Computed values

CdGa2 (space group P-3m1) | DFT-PBE (remark: doubtful) | density of states within about 0.4 eV of the Fermi level 0.344 states/eV per atom
RuNiSi2 (space group P21), neutral Si-on-Ni antisite, 32-atom cell, from the pure elements | DFT-PBE (remark: doubtful: it includes the strain energy of another functional's geometry) | formation energy 3.1 eV
Al4TeSeS2 (space group P3m1), tin-on-aluminum substitution (site 3 of 4), 1 in every 16 substituted | PBE+D3(BJ) (remark: doubtful) | net spin moment of the cell 0.095 μB | largest spin moment on one atom 0.010 μB
Sn2SSe (space group Pmc21), isolated sheet, 4-layer slab | rev-vdW-DF2 (remark: doubtful) | electron affinity 4.0 eV
GaAlSb2 (space group Cm), (010) surface, 5.5 Å film | DFT-PBE | density of states within about 0.2 eV of the Fermi level 0.262 states/eV per atom
AsSbSTe2 (space group C2/m) | PBE0@PBE | computed band gap 1.3 eV
LuIn3 (space group Pm-3m) | DFT (LDA) | computed band gap 0.0 eV [experiment: band gap = 0 eV (a metal, no gap)]
AlInGa6P4As4 (space group P1) | HSE03 | computed band gap 1.8 eV